C2H6Cl5SeTa (space group Cmc2_1) by r2SCAN+D3(BJ) -> length of lattice vector a 8.037 Å, b-axis length 11.89 Å, c-axis lattice parameter 10.79 Å, mass density 3.008 g cm⁻³, average nearest-neighbour interatomic distance 1.636 Å, smallest first-neighbour distance of hydrogen 1.085 Å
YAgSe2 (space group C2/m), +1.5% biaxial strain in the (100) plane by r2SCAN -> length of lattice vector a 15.51 Å, b-axis length 4.253 Å, c-axis lattice parameter 7.324 Å, mass density 5.515 g cm⁻³, average nearest-neighbour interatomic distance 2.706 Å, smallest first-neighbour distance of silver 2.625 Å [measured: unstrained YAgSe2 (orthorhombic, AgErSe2 type, P212121): density 5.79 g/cm³ (X-ray density)]
Sb4Te3 (space group R-3m), -1.5% equibiaxial strain in (0001) by r2SCAN+D3(BJ) -> length of lattice vector a 4.235 Å, c-axis lattice parameter 85.72 Å, mass density 6.508 g cm⁻³, average nearest-neighbour interatomic distance 2.984 Å, smallest first-neighbour distance of tellurium 2.982 Å, first-shell Te bond distance (max.) 3.156 Å [measured: unstrained Sb4Te3 (R-3m): a = 4.275, c = 83.564 Å (293 K, diffraction)]
ZrNbGaC (space group P3m1) by r2SCAN -> length of lattice vector a 3.215 Å, c-axis lattice parameter 27.84 Å, mass density 7.089 g cm⁻³, average nearest-neighbour interatomic distance 2.391 Å
SnPSe (space group Pnna), -3% biaxial strain in the (001) plane by r2SCAN+rVV10 -> length of lattice vector a 5.152 Å, b-axis length 10.28 Å, c-axis lattice parameter 12.21 Å, mass density 4.696 g cm⁻³, average nearest-neighbour interatomic distance 2.411 Å, smallest first-neighbour distance of tin 2.520 Å
Ca3Y (space group Cmmm) by r2SCAN -> length of lattice vector a 4.205 Å, b-axis length 6.067 Å, c-axis lattice parameter 12.48 Å, mass density 2.182 g cm⁻³, average nearest-neighbour interatomic distance 3.661 Å, smallest first-neighbour distance of calcium 3.651 Å
BaIr2Tl5 (space group Immm), at a pressure of 3 GPa by r2SCAN -> length of lattice vector a 4.377 Å, b-axis length 7.937 Å, c-axis lattice parameter 11.49 Å, mass density 12.84 g cm⁻³, average nearest-neighbour interatomic distance 2.788 Å, smallest first-neighbour distance of iridium 2.615 Å
tetragonal BaTiO3 (space group P4mm), uniaxial strain ∥ [110]: +1.2% by PBEsol -> length of lattice vector a 3.981 Å, c-axis lattice parameter 4.010 Å, mass density 6.093 g cm⁻³, average nearest-neighbour interatomic distance 2.096 Å, mean lateral strain ε_lat -0.383 % [measured: unstrained BaTiO3 (tetragonal, P4mm): a = 3.994, c = 4.038 Å (powder, X-ray diffraction), density 6000 kg/m³]
C8H16N2O8S2 (space group P-1) by HSE06+D3 -> length of lattice vector a 5.251 Å, b-axis length 6.546 Å, c-axis lattice parameter 10.42 Å, mass density 1.690 g cm⁻³, average nearest-neighbour interatomic distance 1.142 Å, smallest first-neighbour distance of sulfur 1.339 Å [measured: a = 5.254, b = 6.59, c = 10.342 Å (single crystal, 125 K, single-crystal X-ray diffraction, on the paper's own axes)]
Hf2MoCo6Al3 (space group P4/mmm), +2.4% equibiaxial strain in (001) by PBEsol -> length of lattice vector a 3.056 Å, c-axis lattice parameter 17.08 Å, mass density 9.239 g cm⁻³, average nearest-neighbour interatomic distance 2.573 Å, smallest first-neighbour distance of molybdenum 2.573 Å, first-shell Mo bond distance (max.) 3.056 Å
Sb2S3 (space group R-3c), at a pressure of 1.5 GPa by HSE06 -> length of lattice vector a 7.475 Å, c-axis lattice parameter 16.41 Å, mass density 4.263 g cm⁻³, average nearest-neighbour interatomic distance 2.541 Å, smallest first-neighbour distance of antimony 2.541 Å, first-shell Sb bond distance (max.) 3.013 Å [measured: Sb2S3 (black, Pnma) at ambient pressure: density 4.64 g/cm³ (298 K)]
Ca2PdCuP2 (space group P-6m2) by r2SCAN -> length of lattice vector a 4.034 Å, c-axis lattice parameter 8.186 Å, mass density 4.491 g cm⁻³, average nearest-neighbour interatomic distance 2.583 Å, smallest first-neighbour distance of phosphorus 2.329 Å, first-shell P bond distance (max.) 2.329 Å
Ru4Ir3RhCo2 (space group C2) by PBEsol -> length of lattice vector a 4.570 Å, b-axis length 13.15 Å, c-axis lattice parameter 4.570 Å, mass density 15.37 g cm⁻³, average nearest-neighbour interatomic distance 2.533 Å, lattice angle β of the conventional cell 109.0 degrees
Co2PtSnGe (space group Amm2), at a pressure of 6 GPa by PBEsol -> length of lattice vector a 4.758 Å, b-axis length 4.034 Å, c-axis lattice parameter 8.265 Å, mass density 10.56 g cm⁻³, average nearest-neighbour interatomic distance 2.420 Å, mean Sn-site bond distance (CN = 7) 2.602 Å
Ni4Cu3 (space group I4/mmm) by r2SCAN -> length of lattice vector a 2.482 Å, c-axis lattice parameter 24.74 Å, mass density 9.271 g cm⁻³, average nearest-neighbour interatomic distance 2.448 Å, smallest first-neighbour distance of copper 2.482 Å, first-shell Cu bond distance (max.) 2.537 Å
Sc3Te2S2 (space group C2/m) by r2SCAN -> length of lattice vector a 12.69 Å, b-axis length 3.812 Å, c-axis lattice parameter 6.987 Å, mass density 4.508 g cm⁻³, average nearest-neighbour interatomic distance 2.702 Å, lattice angle β of the conventional cell 98.28 degrees
InGaPAs (space group Pmn2_1) by r2SCAN -> length of lattice vector a 4.090 Å, b-axis length 8.176 Å, c-axis lattice parameter 5.785 Å, mass density 4.987 g cm⁻³, average nearest-neighbour interatomic distance 2.429 Å
Co2Pt2Cu3 (space group C2/m), +0.75% equibiaxial strain in (001) by PBEsol -> length of lattice vector a 11.00 Å, b-axis length 2.674 Å, c-axis lattice parameter 6.367 Å, mass density 13.30 g cm⁻³, average nearest-neighbour interatomic distance 2.506 Å, smallest first-neighbour distance of copper 2.476 Å
Hg3Zn3Se4Te2 (space group P3m1), uniaxial strain ∥ [0001]: -1.5% by r2SCAN -> length of lattice vector a 4.313 Å, c-axis lattice parameter 20.73 Å, mass density 6.806 g cm⁻³, average nearest-neighbour interatomic distance 2.540 Å, smallest first-neighbour distance of tellurium 2.632 Å, first-shell Te bond distance (max.) 2.792 Å
CuSn3O4 (space group P4mm), +1% equibiaxial strain in (001) by r2SCAN+rVV10 -> length of lattice vector a 3.836 Å, c-axis lattice parameter 17.81 Å, mass density 6.132 g cm⁻³, average nearest-neighbour interatomic distance 2.122 Å, smallest first-neighbour distance of copper 1.943 Å, first-shell Cu bond distance (max.) 1.953 Å
Co2Al3 (space group I4/mmm), at a pressure of 1.5 GPa by PBEsol -> length of lattice vector a 2.922 Å, c-axis lattice parameter 14.05 Å, mass density 5.505 g cm⁻³, average nearest-neighbour interatomic distance 2.427 Å, smallest first-neighbour distance of aluminum 2.406 Å, first-shell Al bond distance (max.) 2.946 Å
La4N2O3 (space group C2/m), +2.4% equibiaxial strain in (001) by HSE06 -> length of lattice vector a 12.47 Å, b-axis length 3.771 Å, c-axis lattice parameter 9.294 Å, mass density 5.919 g cm⁻³, average nearest-neighbour interatomic distance 2.410 Å, smallest first-neighbour distance of nitrogen 2.330 Å
Bi3O4Br (space group P4/mmm) by r2SCAN -> length of lattice vector a 3.949 Å, c-axis lattice parameter 9.350 Å, mass density 8.780 g cm⁻³, average nearest-neighbour interatomic distance 2.433 Å
Hf2Ta2S5Se3 (space group P3m1), at a pressure of 1.5 GPa by r2SCAN+D3(BJ) -> length of lattice vector a 3.521 Å, c-axis lattice parameter 23.44 Å, mass density 7.366 g cm⁻³, average nearest-neighbour interatomic distance 2.523 Å, smallest first-neighbour distance of sulfur 2.482 Å, first-shell S bond distance (max.) 2.497 Å
Ti8C2N3 (space group C2/m) by r2SCAN -> length of lattice vector a 10.49 Å, b-axis length 6.050 Å, c-axis lattice parameter 5.179 Å, mass density 4.824 g cm⁻³, average nearest-neighbour interatomic distance 2.087 Å, lattice angle β of the conventional cell 109.9 degrees
MnSn2 (space group I4/mcm), +2.4% biaxial strain in the (110) plane by r2SCAN -> length of lattice vector a 6.783 Å, c-axis lattice parameter 5.790 Å, mass density 7.294 g cm⁻³, average nearest-neighbour interatomic distance 2.907 Å, smallest first-neighbour distance of tin 2.886 Å, first-shell Sn bond distance (max.) 3.661 Å [measured: unstrained MnSn2 (CuAl2 type, I4/mcm): a = 6.66, c = 5.44 Å (X-ray diffraction)]
Ca2NiO4 (space group I4/mmm), collinear AFM, moments changing sign from one (001) plane to the next by r2SCAN -> length of lattice vector a 3.692 Å, c-axis lattice parameter 11.69 Å, mass density 4.228 g cm⁻³, average nearest-neighbour interatomic distance 1.987 Å
LaGeTeO6 (space group P312) by r2SCAN -> length of lattice vector a 5.229 Å, c-axis lattice parameter 5.209 Å, mass density 5.859 g cm⁻³, average nearest-neighbour interatomic distance 1.989 Å
Cu3InSn3Bi (space group Pmm2), at 1.5 GPa by r2SCAN -> length of lattice vector a 4.398 Å, b-axis length 8.187 Å, c-axis lattice parameter 4.943 Å, mass density 8.123 g cm⁻³, average nearest-neighbour interatomic distance 2.664 Å, smallest first-neighbour distance of copper 2.513 Å
Ti2VMoTe8 (space group Pmm2) by r2SCAN+rVV10 -> length of lattice vector a 3.666 Å, b-axis length 13.75 Å, c-axis lattice parameter 6.399 Å, mass density 6.503 g cm⁻³, average nearest-neighbour interatomic distance 2.750 Å
C8H8ClNO6 (space group P-1), at a pressure of 2 GPa by HSE06+D3 -> length of lattice vector a 4.756 Å, b-axis length 8.144 Å, c-axis lattice parameter 11.90 Å, mass density 1.899 g cm⁻³, average nearest-neighbour interatomic distance 1.164 Å, smallest first-neighbour distance of hydrogen 0.988 Å
ReTiSe4 (space group Cmmm) by r2SCAN -> length of lattice vector a 8.552 Å, b-axis length 8.741 Å, c-axis lattice parameter 3.474 Å, mass density 7.034 g cm⁻³, average nearest-neighbour interatomic distance 2.481 Å